Simulation summary

Crystal & Symmetry & System & lab value & Method & Result \\
\hline
rhombohedral Ga$_4$Cu$_2$Sc & R-3m & keeping the ScIr$_2$Ga$_4$ lattice & - & HSE & average DOS within approximately ±0.2 eV of the Fermi level 0.266 states/eV per atom \\
rhombohedral SrLi$_4$Sb$_2$ & R-3m & - & - & GGA-PBEsol & calculated E$_g$ 0.6 eV \\
monoclinic InAl$_5$SbAs$_5$ & Cm & - & - & HSE & average volume per atom 26 A^3/atom \\
CsCl-type CoSi & Pm-3m & +4.5% shear strain between [001] and [110] & - & GGA-PBEsol & lowest optical-branch frequency at the BZ center (negative for an imaginary mode) 230.6 cm⁻¹ \\
VRuCoSi3 & R3m & +2% biaxial strain in the (0001) plane & - & HISS & calculated E$_g$ 0.0 eV \\
monoclinic Hf$_2$ZrCaO$_7$ & C2 & (001) in-plane biaxial strain of +2% & - & vdW-DF-C09 & calculated E$_g$ 4.4 eV \\
monoclinic AlInLi$_2$Se$_3$S & Cm & - & - & r²SCAN & calculated E$_g$ 2.0 eV \\
hexagonal CuCeGe & P6$_3$/mmc & (0001) in-plane biaxial strain of +1.6% & - & PET-OMat-S (machine-learned potential) & strain energy per atom 3.755 meV atom⁻¹; mean in-plane stress (negative in compression) 1.808 GPa \\
Nb2TiMo & Cmm2 & on the lattice of Nb2WMo & - & GGA-PBEsol & average DOS within approximately ±0.2 eV of the Fermi level 1.290 states/eV per atom; mean Fermi velocity ⟨v$_F$⟩ 3.460 10⁵ m/s; Drude plasma energy ħω_p averaged over directions 6.111 eV; orientationally averaged ρλ figure of merit 6.182 10⁻¹⁶ Ω m² \\
monoclinic Al$_2$CuSe$_3$Cl & Cm & - & - & SevenNet-0 (machine-learned potential) & average volume per atom 25 A^3/atom \\
trigonal lithium indium telluride & P-3m1 & uniaxially strained by -0.75% along [11-20] & - & r²SCAN & average volume per atom 27 A^3/atom \\
HgGa4P4Se & R3m & - & - & GGA-PBEsol & lowest optical-branch frequency at the BZ center (negative for an imaginary mode) 22.87 cm⁻¹ \\
tetragonal ZnNb & P4/mmm & - & - & GGA-PBEsol & orientationally averaged ρλ figure of merit 9.582 10⁻¹⁶ Ω m²; basal-plane resistivity scaling figure of merit (ρ$_{0λ}$) 7.495 10⁻¹⁶ Ω m²; bulk resistivity × MFP, c direction 21.62 10⁻¹⁶ Ω m²; isotropic Poisson ratio (VRH) 0.310; longitudinal sound velocity v$_l$ (polycrystalline) 5.472 km s⁻¹; v$_t$ (polycrystal) 2.873 km s⁻¹ \\
orthorhombic MgSrBaAs$_2$ & Cmc2$_1$ & under an applied pressure of 1 GPa & - & HSE & calculated E$_g$ 1.5 eV \\
Ruddlesden-Popper barium orthostannate & - & under biaxial strain of +1.6% in the (001) plane, other dimensions fixed & - & DD-RSH-CAM & calculated E$_g$ 5.5 eV \\
trigonal TiCaTeO$_6$ & P312 & - & - & HSE & calculated direct band gap 4.567 eV \\
chalcopyrite TlAgSe$_2$ & I-42d & - & - & MS-PBEl & ΔH$_f$ -0.2 eV per atom \\
monoclinic bismuth sulfobromide & P2$_1$/m & (100) in-plane biaxial strain of -0.8% & unstrained BiSBr (Pnma): volume 26.00 Å³/atom (diffraction) & HSE06+D3 & average volume per atom 31 A^3/atom \\
cubic Cu$_3$Ti & Fm-3m & - & - & r²SCAN & ΔH$_f$ -0.1 eV per atom \\
rhombohedral CdMgLi$_2$N$_2$ & R3m & - & - & PET-OMat-S (machine-learned potential) & lowest optical-branch frequency at the BZ center (negative for an imaginary mode) 156.8 cm⁻¹; orientation-averaged phonon thermal conductivity at 300 K 3.639 W/m·K; κ$_{lat}$ ⊥ c at 300 K 3.502 W/m·K; c-axis lattice thermal conductivity at 300 K 3.912 W/m·K; directionally averaged lattice thermal conductivity at 300 K without isotope scattering 3.739 W/m·K \\
trigonal TiSiC$_2$ & P3m1 & uniaxially strained by -3% along [0001] & - & HSE & lattice constant a 3.255 angstrom; c 4.952 angstrom; volumetric mass density 3.654 g/cm^3; mean nearest-neighbour distance 1.904 angstrom; shortest Ti–neighbor distance in the first coordination shell 1.953 angstrom; largest Ti–ligand distance in the first coordination shell 2.090 angstrom \\
trigonal Zn$_3$HgBe$_2$O$_6$ & P3m1 & - & - & r²SCAN & volumetric mass density 6.580 g/cm^3; mean nearest-neighbour distance 1.809 angstrom; lattice constant a 3.050 angstrom; c 16.00 angstrom; mean Be-site bond distance (CN = 4) 1.767 angstrom \\
orthorhombic ordered PbGe$_{0.25}$Sn$_{0.75}$ & Cmm2 & uniaxially strained by +2.4% along [001] & - & r2SCAN+SOC & average volume per atom 37 A^3/atom \\
In3GaP3As & Amm2 & - & - & r²SCAN & average volume per atom 25 A^3/atom \\